Calculated properties

When C10H8BrAs3O2 [P2_1/m] is calculated with r2SCAN+D3(BJ) (remark: doubtful), the cell parameter along the b axis is 6.815 Å.
Experimentally, AgC5N6H3 (P21/c) has a = 3.546, b = 12.373, c = 14.679 Å (single crystal, single-crystal X-ray diffraction, on the paper's own axes). We ran r²SCAN on AgC5N6H3 [P2_1/c] and found that its cell parameter along the b axis is 12.59 Å, its c-axis length is 14.50 Å, its crystal density is 2.621 g/cm^3, its ⟨d_NN⟩ is 1.293 Å, its interaxial angle β in the conventional cell is 91.02 ° and its shortest center-to-vertex distance in the H coordination polyhedron is 1.082 Å.
Experiment gives HgCl2 (Pnma) a = 12.735, b = 5.963, c = 4.325 Å (diffraction, on the paper's own axes). When HgCl2 [Pnma] (+3% biaxial strain in the (100) plane) is calculated with HSE06+D3 (remark: doubtful: two programs disagree under rev-vdW-DF2), the cell parameter along the b axis is 6.361 Å.
When NaC9H7O7 (P-1) is measured, a = 7.053, b = 7.124, c = 10.566 Å (single crystal, 296 K, single-crystal X-ray diffraction, on the paper's own axes). We ran r²SCAN on NaC9H7O7 [P-1] (-1.5% uniaxial strain along [001]) (remark: doubtful: two programs disagree under PBEsol) and found that its cell parameter along the b axis is 7.094 Å and its maximum first-shell O–neighbour separation r_max is 1.476 Å.
We ran r²SCAN on Mn3Au5 [Cmmm] (at 6 GPa) (remark: doubtful) and found that its cell parameter along the b axis is 8.491 Å.
When AgHgSbSe2 [P2_1/m] is calculated with GGA-PBEsol, the cell parameter along the b axis is 5.547 Å, the crystal density is 7.143 g/cm^3, the ⟨d_NN⟩ is 2.665 Å and the interaxial angle β in the conventional cell is 108.9 °.
Experimentally, C6H9FO4 (P212121) has a = 7.357, b = 8.286, c = 11.789 Å (150 K, diffraction, on the paper's own axes). When C6H9FO4 [P2_12_12_1] (at 2 GPa) is calculated with r2SCAN+D3(BJ), the cell parameter along the b axis is 7.925 Å, the c-axis length is 11.06 Å, the crystal density is 1.754 g/cm^3, the ⟨d_NN⟩ is 1.126 Å, the shortest center-to-vertex distance in the H coordination polyhedron is 0.982 Å and the maximum first-shell H–neighbour separation r_max is 1.093 Å.
In experiments on C3H20Cl2N2O5Pt (P-1), a = 6.197, b = 8.163, c = 12.978 Å (single crystal, 150 K, single-crystal X-ray diffraction, on the paper's own axes). We ran r2SCAN+D3(BJ) on C3H20Cl2N2O5Pt [P-1] (at 0.5 GPa) (remark: doubtful: two programs disagree under rVV10) and found that its cell parameter along the b axis is 7.522 Å.
Experiment gives C9H5F3MoO3 (P1) a = 6.453, b = 6.544, c = 6.785 Å (single crystal, 123 K, single-crystal X-ray diffraction, on the paper's own axes). When C9H5F3MoO3 [P1] is calculated with r2SCAN+D3(BJ), the cell parameter along the b axis is 6.466 Å, the c-axis length is 6.773 Å, the crystal density is 2.120 g/cm^3, the ⟨d_NN⟩ is 1.196 Å, the shortest center-to-vertex distance in the H coordination polyhedron is 1.077 Å and the maximum first-shell H–neighbour separation r_max is 1.078 Å.
We ran r²SCAN on AgCuO2 [P2_1/c] and found that its cell parameter along the b axis is 3.267 Å, its c-axis length is 5.121 Å, its crystal density is 7.302 g/cm^3, its ⟨d_NN⟩ is 1.934 Å and its interaxial angle β in the conventional cell is 108.4 °.
In the lab, SO2 (Aea2) shows a = 6.07, b = 5.94, c = 6.14 Å (143 K, diffraction, on the paper's own axes). We ran r2SCAN+D3(BJ) on SO2 [Aea2] (remark: doubtful) and found that its cell parameter along the b axis is 5.779 Å.
When C10H24Cu2N4O8 [P-1] (at 1 GPa) is calculated with r2SCAN+D3(BJ) (remark: not the ground state; doubtful: two programs disagree under rVV10), the cell parameter along the b axis is 8.073 Å and the c-axis length is 8.069 Å.
When a nanosheet of MoReS4 is calculated with r²SCAN, the cell parameter along the b axis is 5.569 Å and the ⟨d_NN⟩ is 2.386 Å.
When AuZnBi [Cmcm] is calculated with r2SCAN+rVV10 (remark: doubtful: two programs disagree under rev-vdW-DF2), the cell parameter along the b axis is 19.21 Å.
When SnO [Pmn21] (-1.5% biaxial strain in the (100) plane) is calculated with r2SCAN+D3(BJ) (remark: doubtful), the cell parameter along the b axis is 5.656 Å and the c-axis length is 3.985 Å.
In the lab, N2 (cubic, Pa-3) at ambient pressure shows a density of 1.03 g/cm³. We ran HSE06+D3 on N [C2/m] (at 1 GPa) and found that its cell parameter along the b axis is 4.714 Å, its c-axis length is 3.470 Å, its crystal density is 1.272 g/cm^3, its ⟨d_NN⟩ is 1.102 Å, its shortest center-to-vertex distance in the N coordination polyhedron is 1.102 Å and its maximum first-shell N–neighbour separation r_max is 1.102 Å.
We ran r2SCAN+D3(BJ) on C11H6ClO3P [P-1] and found that its cell parameter along the b axis is 8.274 Å, its c-axis length is 10.11 Å, its crystal density is 1.716 g/cm^3, its ⟨d_NN⟩ is 1.249 Å, its shortest center-to-vertex distance in the O coordination polyhedron is 1.201 Å and its maximum first-shell O–neighbour separation r_max is 1.406 Å.
When CuO2F [C222_1] is calculated with r2SCAN+D3(BJ), the cell parameter along the b axis is 6.283 Å, the c-axis length is 4.583 Å, the crystal density is 4.644 g/cm^3, the ⟨d_NN⟩ is 1.598 Å, the shortest center-to-vertex distance in the F coordination polyhedron is 1.901 Å and the maximum first-shell F–neighbour separation r_max is 1.901 Å.
When Ga3B5N6Sb2 [Pm] is calculated with r2SCAN+rVV10 (remark: doubtful: the cells may differ in a second way, such as a distortion that only some of them made, so their differences needn't come from the stated change), the cell parameter along the b axis is 6.183 Å.
When LiUFe4As4 [Cmmm] is calculated with GGA-PBEsol (remark: doubtful), the cell parameter along the b axis is 9.746 Å.
We ran r²SCAN on TaIr2 [Cmcm] (remark: doubtful) and found that its cell parameter along the b axis is 12.08 Å.